First-principles data

According to HSE06 hybrid DFT, Mg3Sc2O6 (space group R3m) has a crystallographic density D<sub>x</sub> of 3.215 g/cm^3, an average nearest-neighbor distance of 1.982 Å, a lattice constant a of 3.350 Å, a c-axis lattice parameter of 41.26 Å and an average distance from the Sc site to its first coordination shell of 2.097 Å. At the r2SCAN-L level, C<sub>6</sub>H<sub>16</sub>I<sub>2</sub>N<sub>2</sub>Pd (space group C2/c) (remark: doubtful) shows a hole eff. mass (directional harmonic avg.) of 2.700 m_e. According to DFT (PBEsol), wolframite-type NiMoO4 (space group P2/c) (-0.8% uniaxial strain along [010]) has a magnetic moment per atom of 0.33 μB/atom. At the HSE06 hybrid DFT level, YFeSi (space group Pnma) shows a cell volume per atom of 16.3 Å^3/atom. According to GAM, Ag<sub>2</sub>ZnSiSSe<sub>3</sub> (space group Cm) has an elastic Debye temperature θ<sub>D</sub> of 215.1 K. At the optB88-vdW level, SrCa<sub>3</sub>O<sub>12</sub> (space group C2) shows an electron effective mass of 1.51 m_e. According to DFT (PBEsol), La<sub>2</sub>LuSn<sub>2</sub> (space group Immm) (in the La<sub>2</sub>ScSn<sub>2</sub> lattice) has an elastic Debye temperature θ<sub>D</sub> of 235.0 K. At the DFT (PBEsol) level, Cu3Ag6In2 (space group C2/m) (on the lattice of Au3Ag6In2) shows a bulk modulus of 69 GPa. According to r2SCAN meta-GGA, AgInTeS (space group I212121) (-1% uniaxial strain along [100]) has a lattice constant a of 6.022 Å, a length of lattice vector b of 6.349 Å, a c-axis lattice parameter of 12.08 Å, a crystallographic density D<sub>x</sub> of 5.500 g/cm^3, an average nearest-neighbor distance of 2.599 Å and a shortest Te–neighbor distance in the first coordination shell of 2.776 Å. At the DFT (PBEsol) level, Fe<sub>3</sub>Tl<sub>2</sub>B<sub>2</sub> (space group Cmmm) shows a magnetic moment per atom of 0.71 μB/atom. At the DFT-LDA level, C<sub>8</sub>H<sub>7</sub>BrO<sub>2</sub> (space group P-1) (remark: doubtful: it includes the strain energy of another functional's geometry) shows a formation energy per atom of -0.31 eV per atom. According to DFT (PBEsol), CsRb<sub>2</sub>MnO<sub>4</sub> (space group I-42m) (at 0.5 GPa) has a maximum site-projected spin moment of 1.392 Bohr magnetons. According to DFT (PBEsol), MnFe<sub>3</sub>CoNi<sub>3</sub> (space group Imm2) has a D(E) averaged from about 0.2 eV below to about 0.2 eV above E<sub>F</sub> of 1.246 states/eV per atom, a spin polarisation of the electronic states near the Fermi level of 19.32 % and a maximum site-projected spin moment of 2.509 Bohr magnetons. At the DFT (PBEsol) level, CsMg<sub>3</sub>ZnPAs<sub>2</sub> (space group Pmm2) (under biaxial strain of -1% in the (010) plane) shows an electron effective mass of 0.30 m_e. At the PET-MAD-S 1.6 (machine-learned potential) level, B2 RhAl (space group Pm-3m) (+2% biaxial strain in the (110) plane) shows a cell volume per atom of 13.6 Å^3/atom. According to PET-OMat-S (machine-learned potential), CsCl-type cobalt monosilicide (uniaxially strained by +1% along [111], zero transverse strain) has a strain energy E<sub>s</sub> of 0.960 meV atom⁻¹ and a longitudinal stress in uniaxial tension (+) or compression (−) of 2.842 GPa. At the MACE-MPA-0 (machine-learned potential) level, Ti<sub>4</sub>MoCo (space group Cmmm) shows a cell volume per atom of 15.2 Å^3/atom. At the r2SCAN meta-GGA level, In<sub>5</sub>GaAlN<sub>7</sub> (space group R3m) (uniaxial strain ∥ [0001]: -1%) shows a computed minimum direct energy gap of 1.154 eV. At the r2SCAN+SOC level, PbZrO<sub>3</sub> (lead zirconate) (space group Amm2) shows an electron effective mass of 0.39 m_e. According to DSH, AuPF<sub>6</sub> (space group Fm-3m) has a computed minimum direct energy gap of 7.006 eV. At the DFT (PBEsol) level, BaMgCu (space group P4/nmm) (under biaxial strain of +1% in the (001) plane) (remark: doubtful) shows a strain energy E<sub>s</sub> of 0.477 meV atom⁻¹. At the DFT (PBEsol) level, Rb<sub>3</sub>CoH<sub>6</sub> (space group Fm-3m) shows an electron effective mass of 0.69 m_e. According to rVV10, C<sub>6</sub>H<sub>11</sub>NO<sub>2</sub> (space group P-1) (uniaxially strained by +1.5% along [010], zero transverse strain) (remark: doubtful: a label or description may not fit the structure that was computed) has an electron effective mass of 2.71 m_e. At the SevenNet-0+D3(BJ) (machine-learned potential) level, ScInSe<sub>3</sub> (space group P2/m) (remark: without LO-TO splitting) shows a top zone-centre optical mode of 302 1/cm. At the r2SCAN meta-GGA level, MnPtFe<sub>6</sub> (space group P-6m2) shows a magnetic moment per atom of 2.71 μB/atom. At the rev-vdW-DF2 level, CrSCl (chromium sulfide chloride) (space group Pmmn) (under biaxial strain of +0.5% in the (001) plane) shows a cell volume per atom of 19.9 Å^3/atom. At the LAK level, Zr<sub>2</sub>PbP (space group P6<sub>3</sub>/mmc) (remark: doubtful: the average over energy may be far from the value at the Fermi level itself, and can even change the other way) shows a D(E) averaged from about 0.2 eV below to about 0.2 eV above E<sub>F</sub> of 0.708 states/eV per atom. According to DFT (PBEsol), Ta<sub>2</sub>Nb<sub>4</sub>As<sub>3</sub>Bi<sub>3</sub> (space group Cm) (under biaxial strain of +1.5% in the (100) plane) has a cell volume per atom of 20.0 Å^3/atom. According to DFT (PBEsol), Sn<sub>2</sub>Pb<sub>5</sub>Si (space group Pmm2) has a cell volume per atom of 36.5 Å^3/atom. According to MS-B86bl, eta-AuSn<sub>4</sub> (space group Ccce) (uniaxial strain ∥ [100]: +3.6%) has a D(E) averaged from about 0.2 eV below to about 0.2 eV above E<sub>F</sub> of 0.470 states/eV per atom. When Cl (Cmce) at ambient pressure is measured, the volume is 27.89 Å³/atom (55 K, diffraction). According to r2SCAN+D3(BJ), Cl (chlorine) (space group Cmce) (at 1.5 GPa) has a cell volume per atom of 23.5 Å^3/atom. According to WC, ilmenite-type magnesium metastannate has a computed minimum direct energy gap of 2.931 eV.